When Ba2ZrTiO6 [P4/mmm, no. 123] (uniaxial strain ε = +1.2% along [100]) is calculated with DFT (LDA), the energy relative to the unstrained cell is 1.560 meV/atom and the uniaxial stress, positive in tension is 3.296 GPa. We ran WC on AlN (remark: doubtful: it includes the strain energy of another functional's geometry) and found that its energy of formation is -1.54 eV per atom. Experiment gives it a formation enthalpy of -318 kJ/mol (hexagonal, 298.15 K). We ran DFT-PBE on NiAl7 [Cmmm, no. 65] ([100] axis strained by -3%, remaining dimensions unchanged) and found that its density of states within about 0.2 eV of the Fermi level is 0.395 states/eV per atom, its energy relative to the unstrained cell is 7.856 meV/atom and its uniaxial stress, positive in tension is -5.123 GPa. When CeMo2CSi2 [P4/mmm, no. 123] (+1% (110) biaxial strain) is calculated with DFT-PBEsol (remark: doubtful), the density of states within about 0.2 eV of the Fermi level is 0.803 states/eV per atom. We ran MACE-MPA-0 (machine-learned potential) on Al3P2Sb [P3m1, no. 156] and found that its energy of formation is -0.42 eV per atom. When Ru5Ir [P-6m2] (+0.8% uniaxial strain along [1-100]) is calculated with MACE-MPA-0 (machine-learned potential), the volume is 14.0 Å³ per atom. We ran DFT-PBE on SrBaTi2O6 [Amm2] and found that its volume is 12.8 Å³ per atom. When Cs2FeGaS4 [C2, no. 5] (+1.5% (001) biaxial strain) is calculated with DFT (LDA) (remark: doubtful), the mean electron mass is 3.26 electron masses. We ran PBE+D3(BJ) on NbMo2TaS8 [Imm2, no. 44] and found that its density of states within about 0.4 eV of the Fermi level is 0.345 states/eV per atom. When cubic SrF2 [Fm-3m, no. 225] is calculated with GW (G0W0 from LDA), the theoretical band gap is 10.29 eV. When Ti7Cu3Al4 [P4mm, no. 99] is calculated with MACE-MPA-0 (machine-learned potential), the volume is 15.4 Å³ per atom. When Ca2SrTi3O9 [Amm2, no. 38] is calculated with DFT-PBE, the hole mass (harmonic mean over directions) is 1.206 m_e. We ran DFT-PBE on Ti2V2AlN3 [P63mc] (at 12 GPa) and found that its volume is 10.3 Å³ per atom. We ran DFT (r2SCAN) on Zr3Si3N8 [C2, no. 5] (pressurized to 12 GPa) and found that its volume is 11.2 Å³ per atom. We ran DFT-PBEsol on hexagonal LiO (remark: without LO-TO splitting) and found that its top optical phonon is 830 cm⁻¹. Experimentally, LiO (P63/mmc) has a highest zone-centre phonon of 788 cm⁻¹ (powder, Raman). When 1T-SnSe2 (+2.4% equibiaxial strain in (0001), other strain components zero) is calculated with PBE+D3(BJ), the energy relative to the unstrained cell is 10.90 meV/atom and the mean in-plane stress, positive in tension is 2.845 GPa. We ran DFT-PBEsol on Cs2TaNbO6 [Fm-3m, no. 225] and found that its mean electron mass is 0.39 electron masses. When Ni3Sn4 [C2/m] (+0.5% biaxial strain in the (001) plane) is calculated with AM05, the density of states within about 0.2 eV of the Fermi level is 0.415 states/eV per atom. We ran PBE+D3(BJ) on H4MgZnO4 [C2/m, no. 12] (uniaxial strain ε = +1.5% along [010]) (remark: without LO-TO splitting) and found that its top optical phonon is 3705 cm⁻¹. We ran MACE-MPA-0 (machine-learned potential) on B2Al3As3Sb2 [R3m, no. 160] and found that its lowest optical phonon at the zone centre (negative if imaginary) is 44.45 cm⁻¹. When As2PCl [P3m1, no. 156] is calculated with rev-vdW-DF2, the lattice constant a is 3.717 Å, the lattice constant c is 21.21 Å, the density is 4.245 g/cm³ and the mean distance to the nearest neighbour is 2.544 Å. When Ta2O5 [Cmmm, no. 65] (-1% (100) biaxial strain) is calculated with DFT-PBEsol, the longest distance from Ta to its first shell of neighbours is 2.179 Å and the strain normal to the (100) plane is 0.693 %. When Ti3B2Si [P6_3/mmc, no. 194] is calculated with AM05, the density of states within about 0.4 eV of the Fermi level is 0.579 states/eV per atom. We ran DFT-PBE on SrCoOS [Pmmm, no. 47] (pressurized to 2 GPa) and found that its volume is 17.9 Å³ per atom.